HSE06 gives Y2Sc2CSb2 (space group I4/mmm) (remark: doubtful: it includes the strain energy of another functional's geometry) a ΔEf of -1.11 eV per atom.
LDA predicts that Rb2YScS4 (space group P-3m1) has a hole effective mass (harmonic mean over directions) of 0.617 m_0.
r2SCAN predicts that MnIrSn (space group F-43m) has a volume per atom of 19.4 Å³/atom. In the lab, it shows a volume of 19.69 Å³/atom (diffraction).
PBEsol gives LaCuGe2 (001) (space group Cmcm) (thickness t = 6.3 Å) a surface energy γ of 1.14 J m⁻².
mBEEF predicts that Cu2CrSe4 (space group I-42m) has a calculated maximum gap around the Fermi energy of 0.285 eV and a calculated ε(lowest unoccupied) − ε(highest occupied) of 0.285 eV.
LDA gives filled skutterudite CaFe4Sb12 a density of states within about 0.4 eV of the Fermi energy of 0.775 states/eV per atom, a spin polarization near EF of -35.34 % and a maximum local spin moment of 0.494 Bohr magnetons.
HSE06 predicts that a (11-20)-oriented film of CaLa2P (thickness t ≈ 8 Å (ordered-cell indices), Ba substitution at the outermost Ca sites) has a calculated band gap of 0.00 eV.
r2SCAN predicts that Zr2RuGe2 (100) (space group P4/mbm) (thickness t = 6.4 Å) has an average nearest-neighbour interatomic distance of 2.635 Å, a z_max − z_min of the slab's atomic positions of 5.565 Å and a minimum interatomic distance of 2.504 Å.